DFT results

formula; symmetry; case; theory; remark; result; experiment
β-germanium nitride; P6₃/m; neutral Ge vacancy (V(Ge)), 28-atom supercell; DFT (PBEsol); -; net spin magnetic moment per cell 4 μB; -
CdHgScNa; P4mm; (110) face, 9.8-Å-thick slab; revPBE; -; work function Φ 2.5 eV; -
Ti₂Zr₂NbHfN₆; Pm; -; DFT (PBEsol); -; "cell length a 4.422 Å; unit-cell parameter b 4.421 Å; c 6.974 Å"; -
α-germanium selenide; Pnma; two-dimensional (2D) nanosheet, 2 monolayers; rev-vdW-DF2; -; "nearest-neighbor distance averaged over all atoms 2.554 Å; vertical distance between the top and bottom atoms 8.124 Å; average layer-to-layer distance 5.545 Å"; -
Cu3Ti-type SnCu₃; -; (100) face, 8.5-Å-thick slab; PET-OMat-S (machine-learned potential); -; surface energy γ 1.0 J/m2; -
NiCoSbI; P3m1; (11-20) face, 7.8-Å-thick slab; DFT (PBE); -; DOS near E_F (about ±0.2 eV) 0.897 states/eV per atom; -
zinc metastannate (ZnSnO₃); R32; Bi dopant on a Zn site (Bi(Zn)), 1 in every 8 substituted; r2SCAN meta-GGA; -; "cell length a 5.370 Å; c 14.32 Å; average distance from the dopant site to its 6 nearest neighbors 2.340 Å; per-atom volume change ΔV/V_0 4.279 %"; -
ZnHgCdSe₃; P3m1; (11-20) face, 6.3-Å-thick slab; PW91; -; EA 4.3 eV; -
VTi₄CN₄; Immm; -; DFT (PBEsol); -; V/N 9 Å³/atom; -
NbTaC₂; P4/mmm; neutral Nb vacancy (V(Nb)), supercell size: 32 atoms, reference: pure elements; DFT (PBEsol); doubtful; energy of formation 4.6 eV; -
GaInPt; F-43m; (110) face, 8.8-Å-thick slab; DFT (PBE); -; calculated band-gap energy 0.0 eV; -
chalcopyrite AgGaS2; I-42d; (110) surface, 4.1 Å film; HSE06@PBE; -; EA 3.5 eV; -
Cs₄Te₅Se; Cm; -; PW91; -; harmonic mean of the directional hole effective masses 1.853 mₑ; -
zincblende zirconium carbide; -; neutral Zr self-interstitial (Zrᵢ), 32-atom cell, C-rich growth conditions; DFT (PBE); -; energy of formation 4.0 eV; -
Ga₄As₃P; P-43m; -; PBE0@PBE; -; "calculated largest energy gap near the Fermi level 2.253 eV; calculated E_LUMO − E_HOMO 2.253 eV"; Ga4As3P (alloy, F-43m): band gap 1.72 eV (film, photoluminescence)
AlGa₃PBi₂Sb; Cm; -; PBEsol+D3; doubtful: it includes the strain energy of another functional's geometry; E_form -0.1 eV per atom; -